First-principles data

r2SCAN meta-GGA predicts that Co2N (Pn-3m) has an average volume per atom of 12.0 Å^3/atom. When Co2N (Pnnm) is measured, the volume is 9.52 Å³/atom (diffraction). r²SCAN+rVV10 gives CoC4 (Fmmm, No. 69) an average volume per atom of 7.7 Å^3/atom. r²SCANh predicts that NdScB6H24 (Fm-3, No. 202) has an average volume per atom of 10.1 Å^3/atom. r2SCAN meta-GGA predicts that Ga2CaGeN4 (Pc, No. 7) (spin polarisation off) has an average volume per atom of 12.6 Å^3/atom. r2SCAN meta-GGA gives Ru2WO6 (P21/c) an average volume per atom of 10.8 Å^3/atom. r²SCAN+rVV10 predicts that NaAlBi2 (P-421m) (no spin) has an average volume per atom of 35.4 Å^3/atom. r2SCAN meta-GGA gives ScCaCF (P4/nmm, No. 129) an average volume per atom of 18.8 Å^3/atom. r²SCAN+rVV10 gives Ga2ZnAs2 (Pmm2, No. 25) an average volume per atom of 21.1 Å^3/atom.